Calculated properties

| compound | space group | system | method | result | experiment |
|---|---|---|---|---|---|
| copper bismuthate | P4/ncc | face: (1 0 0), rich: Bi | r2SCAN+rVV10 | surface energy of the most stable (100) termination in the Bi-rich limit 0.83 J/m^2 | - |
| Nb3C2 | R-3c | - | DFT-r2SCAN | cell volume per atom 13 Å³ per atom | - |
| Hf7SnO16 | P1 | - | DFT-r2SCAN | shear modulus of elasticity 95 GPa; elastic modulus 248 GPa | - |
| 3C-aluminium nitride | - | - | DFT-HSE06 | net spin moment 0.0 μB per atom | - |
| SrCd3GeS6 | Cc | - | DFT-r2SCAN | bulk modulus 38 GPa | - |
| LuNi2Al3 | P6/mmm | - | DFT-r2SCAN | density ρ 6.79 g/cm^3; energy relative to competing phases 36 meV/atom; cohesive energy 4.71 eV per atom; DOS at EF 0.45 per eV per atom | - |
| ZnSiN2 | I-42d | (110) surface | r2SCAN+rVV10 | ionization potential (IP) 6.1 eV | - |
| orthorhombic SrCuO2 | - | - | r2SCAN+U+rVV10 | net spin moment 0.0 μB per atom | - |
| vanadium hemicarbide | P-3m1 | (01-12)-oriented surface | DFT-r2SCAN | electron work function 4.0 eV | - |
| magnesium carbonate | Pnma | - | r2SCAN+rVV10 | cell volume per atom 9 Å³ per atom | MgCO3 (R-3c): volume 9.31 Å³/atom (diffraction) |
| SrTe2O7 | P31 | - | DFT-HSE06 | calculated smallest direct band-gap energy Eg,dir 1.86 eV | - |
| Co3Ni8IrSb12 | P-31m | (11-20)-oriented surface, slab: large | DFT-r2SCAN | adsorption energy E_ads of H at the r2SCAN level -0.60 eV; adsorption energy E_ads of S at the r2SCAN level -0.82 eV; r2SCAN-calculated ΔΔE_ads(H − S) 0.22 eV | - |
| CaLaSi2 | Amm2 | - | DFT-r2SCAN | bulk modulus 64 GPa | - |
| CsTi6O6N3 | P-31m | - | DFT-PBEsol | shear modulus of elasticity 42 GPa; elastic modulus 110 GPa | - |
| monoclinic LuAM | - | - | DFT-r2SCAN | heat of formation -3.7 eV per atom | - |
| TiHg | P4/nmm | no spin | DFT-r2SCAN | heat of formation -0.1 eV per atom | - |